- NiSiS3 [C2/m]: r2SCAN+rVV10 electron effective mass 0.71 electron masses
- Cd2ZnSe3 [P3m1], -2% [0001] uniaxial strain: Stillinger-Weber (force field) (remark: without LO-TO splitting) highest zone-center phonon 318 cm⁻¹
- rhombohedral graphite (C): optPBE-vdW volume 9 Å³ per atom; vs experiment: volume 8.74 Å³/atom (diffraction)
- In6NP2As3 [P3m1]: rev-vdW-DF2 (remark: doubtful: it includes the strain energy of another functional's geometry) formation energy 0.0 eV per atom
- HfInPd2 [P4/mmm]: GGA-PBEsol density of states within about 0.2 eV of the Fermi level 0.518 states/eV per atom, mean Fermi velocity 4.228 10⁵ m/s
- La4PAsSb2 [P2/m]: r²SCAN volume 32 Å³ per atom
- Li5H4F [R-3m]: r²SCAN static dielectric constant 12
- Al9Sc2Zr [P-3m1]: MS-B86bl (remark: doubtful) energy of mixing from ScAl3 and ZrAl3 in the Pm-3m structure -2.494 meV/atom
- BaSbO3 [R-3], same cell size and shape as BaBiO3: HSE calculated smallest direct gap 2.779 eV; vs experiment: unstrained BaSbO3 (breathing-distorted cubic perovskite, Fm-3m): smallest direct gap 2.54 eV (powder, 300 K, diffuse reflectance spectroscopy)
- Ti2HfSiC4 [P3m1]: PET-OMat-S (machine-learned potential) elastic constant C44 45.02 GPa, Poisson's ratio (Hill average) 0.362, longitudinal speed of sound in a polycrystal 6.338 km/s, transverse speed of sound in a polycrystal 2.950 km/s, elastic Debye temperature 418.5 K
- chalcopyrite AlAgTe2: MS2 calculated smallest direct gap 1.573 eV; vs experiment: band gap 2.35 eV (chalcopyrite)
- alpha-quartz SiO2 [P3_221], at 4.5 gigapascals: PET-OMAD-S (machine-learned potential) volume 12 Å³ per atom; vs experiment: SiO2 (P3221) at ambient pressure: volume 12.57 Å³/atom (diffraction)